First-principles data

Within r2SCAN+rVV10, Al2Ti3Se8Br2 (R-3m) is found to have a formation energy of -1.10 eV per atom.
monoclinic PdAlGeIrTe$_{2}$ (P2$_{1}$/c) was studied in r2SCAN+rVV10, where its magnetic moment equals 0.00 μB per atom.
tetragonal Y$_{5}$GaS$_{4}$ (I4/m) was studied in r²SCAN, where its density equals 4.82 g/cm³, its energy above competing phases equals -2 meV/atom, its cohesive energy equals 5.52 eV/atom and its states at Fermi level equals 0.29 per eV per atom.
Measurements on CuGeO3 (Pmma) find a volume of 11.95 Å³/atom (diffraction). monoclinic copper germanate (P2$_{1}$/m) was studied in r2SCAN+U+rVV10, where its volume equals 11.7 Å³ per atom.
hexagonal Pb$_{2}$Sc$_{7}$N$_{6}$ (P6$_{3}$/mmc) was studied in r2SCAN+rVV10 (remark: the magnetic order is undecided), where its largest atomic moment equals 0.10 μB, its magnetisation equals 0.04 T and its size of the spin polarisation at Fermi level equals 12 %.
The point defect Li$_{\mathrm{Be}}$ in triclinic BePtBr$_{6}$ (P$\bar{1}$) was studied in the study of a defect (r2SCAN+rVV10, against HSE06's band edges, with one trapped carrier's self-interaction removed), where its dopant's formation energy in mid-gap equals 0.55 eV.
The (101) surface plane of orthorhombic Ag$_{2}$SiTe$_{3}$ (Cmc2$_{1}$) was studied in r²SCAN, where its surface energy equals 0.24 J/m².
Within a learned potential, on slabs that it relaxed and DFT didn't, rhombohedral Y$_{3}$O (R$\bar{3}$c) is found to have a mean surface energy of the equilibrium shape, from slabs that a learned potential relaxed and DFT didn't of 1.12 J/m², a share of the equilibrium shape on its main form of face, from slabs that a learned potential relaxed and DFT didn't of 46 %, a flatness of the equilibrium shape, from slabs that a learned potential relaxed and DFT didn't of 1, an elongation of the equilibrium shape, from slabs that a learned potential relaxed and DFT didn't of 1.12 and a sphericity of the equilibrium shape, from slabs that a learned potential relaxed and DFT didn't of 0.96.